Calculated properties

formula & space group & case & method & remark & result & experimental value \\
\hline
MnMoN & I41md & - & DFT (r2SCAN) & - & magnetic moment 0.00 μB/atom & - \\
SbBO$_{3}$ & P2$_{1}$/c & no spin & DFT (r2SCAN) & - & E$_{f}$ -1.93 eV/atom & - \\
Na$_{2}$Al$_{2}$O(BO$_{3}$)$_{2}$ & P$\bar{3}$1c & - & DFT (r2SCAN) & - & mass density 2.53 g/cm³; energy relative to competing phases 11 meV/atom; E$_{coh}$ per atom 5.97 eV/atom & density = 2.532 g/cm³ (trigonal, powder, calculated from X-ray cell, X-ray Rietveld refinement) \\
BaReO$_{3}$N & P$\bar{1}$ & - & hybrid DFT (HSE06) & - & computed minimum vertical gap between the valence and conduction bands 4.60 eV; computed SOC-corrected band gap 4.53 eV; mass density 6.20 g/cm³ & - \\
LiNb$_{2}$O$_{4}$ & P$\bar{3}$m1 & - & DFT (r2SCAN) & - & E$_{f}$ -2.53 eV/atom & - \\
EuIBr & P3m1 & - & r2SCAN+rVV10 & - & volume 39.2 Å³/atom & EuIBr (Pnma): volume = 32.41 Å³/atom (293 K, diffraction) \\
monoclinic La$_{2}$CoMnO$_{6}$ & - & transition: Curie & r2SCAN+U fit to orders & - & Curie–Weiss temperature Θ$_{CW}$ from exchange parameters fitted to magnetic orderings 378 K; magnon band width W$_{mag}$ (fit to spin configurations) 134 meV; spin-wave stiffness D from energy mapping 161 meV Å² & - \\
KCdP & P6$_{3}$/mmc & - & DFT (r2SCAN) & - & B$_{0}$ 33 GPa & - \\
Li$_{47}$N$_{11}$Te$_{7}$ & Cm & - & DFT (r2SCAN) & - & mass density 2.77 g/cm³; energy relative to competing phases 28 meV/atom; E$_{coh}$ per atom 2.88 eV/atom & - \\
LiAgAl$_{2}$Se$_{4}$ & I$\bar{4}$ & - & hybrid DFT (HSE06) & - & computed E$_{g}$ 3.14 eV & - \\
Rh$_{2}$BeAl & Cmmm & - & DFT (r2SCAN) & - & mass density 8.43 g/cm³; energy relative to competing phases 9 meV/atom; E$_{coh}$ per atom 5.49 eV/atom; total density of states (TDOS) at E$_{F}$ 0.23 per eV per atom & - \\
KCu$_{4}$SnSe$_{4}$ & P4/mmm & - & DFT (r2SCAN) & - & volume 20.4 Å³/atom & - \\
LaCoO3 & P-1 & - & hybrid DFT (HSE06) & - & largest site-resolved magnetic moment 3.02 μ_B; magnetization 0.41 T; energy by which FM order is favored over the best competing order 19 meV per magnetic atom & LaCoO3 (perovskite, pseudocubic): saturation moment per atom = 0.7 μB (10 K, per Co, at 25 kOe in plane; epitaxial film, tensile-strained on SrTiO3/Si(100), SQUID magnetometry) \\
Rb$_{2}$LiVF$_{6}$ & Fm$\bar{3}$m & - & r2SCAN+U & - & mass density 4.13 g/cm³; energy relative to competing phases -13 meV/atom & - \\
RaAc$_{2}$AgO$_{5}$ & P4/mbm & - & DFT (r2SCAN) & the crystal is unstable & O$_{2}$ release energy 0.03 eV per molecule & - \\
K3ReN3 & Cmcm & - & DFT (r2SCAN) & - & volume 19.4 Å³/atom & - \\
NaAgF$_{4}$ & C2/m & - & AFQMC on cohesion (with the RPA's size correction) & - & E$_{coh}$ (AFQMC) 2.93 eV/atom; proportion of the cohesion energy arising from correlation effects 48 % & - \\
Cs2CaYI6 & P-6m2 & - & DFT (r2SCAN) & - & mass density 4.19 g/cm³; energy relative to competing phases 23 meV/atom; E$_{coh}$ per atom 3.23 eV/atom & - \\
ordered Rb$_{0.5}$K$_{1.5}$PtTe$_{2}$ & Pmmn & - & r2SCAN+rVV10 & - & magnetic moment 0.00 μB/atom & - \\
B2SO6 & P6/mcc & - & PBE0 & - & E$_{f}$ -1.86 eV/atom & - \\
CsCl-type OsAl & - & - & DFT-PBE & - & magnetic moment 0.00 μB/atom & - \\
NaIO3 & Pnma & - & hybrid DFT (HSE06) & - & computed E$_{g}$ 5.07 eV & - \\
SiC2F5 & P-1 & - & r2SCAN+rVV10 & - & E$_{f}$ -2.39 eV/atom & - \\
VI$_{2}$ & Pnnm & - & DFT (r2SCAN) & - & mass density 5.30 g/cm³; energy relative to competing phases 94 meV/atom; E$_{coh}$ per atom 3.17 eV/atom & VI2 (CdI2 type, P-3m1): density = 5 g/cm³ (293 K, pyknometry); VI2 (P-3m1): cohesive energy = 3.4 eV per atom (heats of formation) \\
Th$_{2}$FeP$_{2}$ & P6$_{3}$/mmc & - & r2SCAN+rVV10 & - & mass density 9.20 g/cm³; E$_{coh}$ per atom 6.16 eV/atom; total density of states (TDOS) at E$_{F}$ 0.52 per eV per atom & - \\
KIrHg$_{3}$ & Pm$\bar{3}$m & - & DFT (r2SCAN) & - & volume 29.1 Å³/atom & - \\
TlAuI$_{3}$ & P2$_{1}$/c & - & r2SCAN+rVV10 & - & modulus of elasticity in shear 8 GPa; elastic modulus (E) 20 GPa & - \\
LiIr & P6$_{3}$/mmc & - & DFT (r2SCAN) & - & E$_{f}$ -0.26 eV/atom & - \\
CaMn2Si2 & I4/mmm & - & DFT (r2SCAN) & - & volume 17.6 Å³/atom & - \\
MgCdB2O5 & P1 & - & DFT (r2SCAN) & - & volume 10.2 Å³/atom & - \\
Fe$_{3}$AlO$_{6}$ & P$\bar{3}$1c & - & r2SCAN+U & - & largest site-resolved magnetic moment 3.97 μ_B; magnetization 0.59 T; energy by which FM order is favored over the best competing order -191 meV per magnetic atom & - \\
LiBiS$_{2}$ & R$\bar{3}$m & - & r2SCAN+D4 & - & mass density 5.49 g/cm³; energy relative to competing phases -6 meV/atom & - \\